DFT results

* ordered In₀.₅Ga₀.₅Se (#164), atomically thin sheet, 2-layer stack: HSE06@PBE ionization potential 5.9 eV
* strontium arsenide Sr₃As₄ (#43), (010) slab, thickness t = 4.4 Å: WC ionization potential 3.4 eV
* gallium telluride (GaTe), In at the Ga position in a sheet, 1 of 18 replaced: PBEsol lattice constant a 4.065 Å, height between the outermost atoms 5.146 Å, mean distance from the doped site to its 4 nearest neighbours 2.752 Å, change in area per atom 0.559 %
* ordered Ge₀.₂₅Si₀.₇₅(010) slab (#44), 19.2 Å film with H-terminated surfaces: HSE06@PBE ionization potential 4.7 eV
* NiGaS₂BrCl, atomically thin sheet: r2SCAN (remark: doubtful) spin polarisation near the Fermi level 33.94 %
* CuPt-type In₀.₅Ga₀.₅As(11-20) slab, thickness t = 12.5 Å: r2SCAN electron affinity 4.0 eV
* manganese cobalt silicide Mn₃Co₃Si₂ (#166): PBE lattice constant a 3.969 Å, lattice constant c 19.82 Å
* fluorite-type Al₂Au(111) slab, thickness t = 6.9 Å: LDA (remark: doubtful: it includes the strain energy of another functional's geometry) surface energy 1.2 J/m²
* Pd5Al3 (Pbam), neutral Al-on-Pd antisite (next to 6 Al and 7 Pd), 32-atom cell: PBEsol mean outward shift of the defect site's first shell of neighbours 0.000 Å, largest shift of a host atom 0.241 Å
* cadmium tin chloride CdSn₂Cl₆ (#162): PBEsol mean electron effective mass 0.37 electron masses
* YNi2Pt3 (Cmmm): PBEsol mean distance from Pt to its 6 nearest neighbours 2.590 Å
* orthorhombic lanthanum scandate(100) slab (#62), thickness t = 11.5 Å: PBE (remark: doubtful: it includes the strain energy of another functional's geometry) surface energy 1.1 J/m²
* sodium lithium magnesium fluoride NaLiMg₂F₆ (#38): PET-MAD-S 1.6 (machine-learned potential) (remark: doubtful: the cell and its end members may not have kept one structure) energy of mixing from NaMgF3 and LiMgF3 in the Cmcm structure 5.619 meV/atom
* NiCu2 (C2/m), (100) surface, 15.2 Å film: EAM (force field) surface energy 2.6 J/m²
* cobalt platinum silicide CoPtSi₂ (#26): PBE density of states within about 0.4 eV of the Fermi level 0.266 states/eV per atom
* alpha-Si3N4 (P31c), Sb substituting for Si (site 2 of 2), 1 in 12: LDA lattice constant a 7.918 Å, lattice constant c 5.628 Å, mean distance from the doped site to its 4 nearest neighbours 2.025 Å, change in volume per atom 4.753 %
* Hf₃S₂Se₂Te₂ (#12), atomically thin sheet, thickness 1 layer: r2SCAN work function 4.9 eV
* indium antimonide-I(110) slab, thickness t = 11.5 Å: HSE06 ionization potential 4.9 eV [experimental value: ionisation energy = 4.77 eV (single crystal, (110) face, photoelectric threshold)]
* CsCl-type LiPb(110) slab, thickness t = 9.9 Å: PBE surface energy 0.5 J/m²
* GaAlNP (#25), neutral Ga on the P site, 32-atom cell, chemical potentials of the pure elements: LDA (remark: doubtful: it includes the strain energy of another functional's geometry) formation energy 2.3 eV
* gallium tin oxide Ga₄SnO₈ (#12), Pb at the Ga position (4-fold site), 1 of 8 replaced: PBEsol lattice constant a 12.29 Å, lattice constant b 3.157 Å, lattice constant c 9.806 Å, mean distance from the doped site to its 4 nearest neighbours 2.144 Å, change in volume per atom 4.180 %
* titanium monosilicide (TiSi) (#65), (100) slab, thickness t = 3.6 Å: LDA work function 3.9 eV
* indium gallium selenide In₂GaSe₄ (#156), atomically thin sheet, thickness 1 layer: rVV10 (remark: doubtful: it includes the strain energy of another functional's geometry) formation energy -0.4 eV per atom
* In₂AlPAs₂(010) slab (#8), thickness t = 6.2 Å: LDA calculated band gap 0.4 eV
* scandium lead tantalum oxide ScPb₂TaO₆ (#38): PBEsol lattice constant a 8.086 Å, lattice constant b 5.762 Å, lattice constant c 5.839 Å
* 3R graphite (carbon), atomically thin sheet, 4-layer stack: LDA work function 4.5 eV [experimental value: C (graphene monolayer, P63/mmc): work function = 4.4 eV (monolayer, UPS)]
* wurtzite cadmium telluride(10-10) slab, thickness t = 12.1 Å: PBE surface energy 0.2 J/m²
* CuGa₂SiN₄ (#187), B at the Si position, 1 of 4 replaced: PBEsol substitution energy 3.0 eV
* LiAgCO₃ (#4): PBEsol mean distance from Ag to its 3 nearest neighbours 2.286 Å, mean distance from Li to its 3 nearest neighbours 1.949 Å
* NiAs-type PtSn (P63/mmc), Au substituting for Pt, 1 in 16: PBE density of states within about 0.4 eV of the Fermi level 0.365 states/eV per atom
* wurtzite gallium nitride (#186), C at the N position, 1 of 18 replaced: PBEsol lattice constant a 3.183 Å, lattice constant c 5.209 Å, mean distance from the doped site to its 4 nearest neighbours 1.952 Å, change in volume per atom 0.583 %
* ordered AuZn₀.₂₅Cd₀.₇₅ (#166): PBEsol formation energy -0.1 eV per atom